Simulation summary

| compound | space group | case | theory | remark | result | measured |
|---|---|---|---|---|---|---|
| ZrMoSe$_{4}$ | P-6m2 | $\mathrm{P_{Se}}$ defect (next to 3 Zr), 1 in every 16 substituted | r2SCAN+rVV10 | - | lattice parameter a 3.503 Å; length of lattice vector c 12.77 Å; average distance from the impurity site to the 3 nearest atoms 2.531 Å; per-atom volume change ΔV/V$_{0}$ -1.611 % | - |
| Ga3As2Sb | Imm2 | (010) surface, 12.3 Å film | SevenNet-0 (machine-learned potential) | - | surface energy σ 0.6 J m-2 | - |
| CsRbGeF$_{6}$ | F-43m | (110) surface, 9.5-Å-thick slab | HSE06@PBE | - | calculated direct gap E$_{g}$,dir 8.107 eV | - |
| Pt | Fm-3m | (110) surface, 5.6 Å film | PBE | - | WF 5.5 eV | work function = 5.4 eV ((110) face) |
| TiNbN$_{2}$ | P-6m2 | - | MACE-MPA-0 (machine-learned potential) | - | compression modulus 289 GPa | - |
| KMnP | P4/nmm | (100) surface, 7.6 Å film | PBE | not the ground state | net spin moment 0.8 μB/atom | - |
| HfPtS$_{4}$ | - | 2D form | PBEsol | - | conduction band minimum below the vacuum level 4.8 eV | - |
| In$_{2}$Ga$_{2}$Se$_{3}$Te | Pm | - | PBE+D3(BJ) | - | average volume per atom 28 Å³/atom | - |
| Au3Cd | Pm-3m | - | WC | - | electronic density of states near the Fermi level (within about 0.2 eV) 0.324 states/eV per atom | - |
| AlBN$_{2}$ | P3m1 | (11-20) surface, 5.7-Å-thick slab | PBEsol | - | ionization energy 5.1 eV | - |
| ordered Sn$_{0.5}$Si$_{0.5}$O$_{2}$ | - | (010) surface slab, ~10 Å thick ({110} of the parent tetragonal lattice) | r2SCAN+D3(BJ)-ATM | - | ionization energy 7.3 eV | - |
| ε-Ti$_{2}$N | P4$_{2}$/mnm | - | PBE | - | electronic density of states near the Fermi level (within about 0.4 eV) 0.524 states/eV per atom | - |
| ScAlGaN$_{3}$ | C2/c | (010) surface, 4.6-Å-thick slab | r²SCAN | - | calculated bandgap 1.1 eV | - |
| PtPd$_{3}$Ge$_{2}$Si$_{2}$ | Pm | $\mathrm{Pb_{Ge}}$ defect (site 1 of 2), x_Pb = 25% | LDA | - | electronic density of states near the Fermi level (within about 0.4 eV) 0.275 states/eV per atom | - |
| Ta$_{3}$S$_{2}$ | Aem2 | $\mathrm{W_{Ta}}$ defect (site 4 of 4), 1 in every 24 substituted | PBE | - | lattice parameter a 7.521 Å; unit-cell edge length b 17.35 Å; length of lattice vector c 5.632 Å; average distance from the impurity site to the 3 nearest atoms 2.433 Å; per-atom volume change ΔV/V$_{0}$ -0.570 % | - |
| ordered MoS$_{0.5}$Te$_{1.5}$ | P3m1 | $\mathrm{v_{Te}}^{×}$ defect (site 2 of 3), supercell size: 24 atoms | PBE0@PBE | - | calculated largest spacing between adjacent energy levels near the Fermi level 1.277 eV; calculated E$_{LUMO}$ − E$_{HOMO}$ 1.277 eV | - |
| Ni4AuCuSn2 | R-3m | - | PET-OMat-S (machine-learned potential) | - | ΔE$_{f}$ -0.1 eV per atom | - |
| PtGeSe | Pca2$_{1}$ | - | HSE06@PBE | - | calculated bandgap 0.9 eV | - |
| Ga$_{2}$AlP$_{2}$As | P3m1 | - | GFN1-xTB (tight binding) | - | single-crystal elastic constant C44 26.13 GPa; Poisson's ratio (Voigt–Reuss–Hill average) 0.275; hardness (Vickers, empirical estimate) 4.660 GPa | - |
| 1T-PtTe$_{2}$ | - | $\mathrm{O_{i}}^{×}$ defect, supercell size: 27 atoms | PBE+D3(BJ) | - | largest displacement magnitude among host-lattice atoms 0.372 Å | - |
| GeSiO4 | P21 | (001) surface, 7.0 Å film | HSE06@PBE | - | calculated direct gap E$_{g}$,dir 4.897 eV | - |
| Ti$_{2}$Ag | I4/mmm | - | PET-OMAD-S (machine-learned potential) | - | average volume per atom 17 Å³/atom | - |
| BaCoNiAs$_{2}$ | I-4m2 | (100) surface, 7.9-Å-thick slab | SevenNet-l3i5 (machine-learned potential) | - | surface energy σ 0.5 J m-2 | - |
| Sc$_{2}$BC$_{2}$ | I4/mmm | $\mathrm{v_{Sc}}^{×}$ defect, 25-atom cell, μ$_{i}$ = μ$_{i}$(pure element) | PET-OMat-S (machine-learned potential) | - | energy of formation 4.4 eV | - |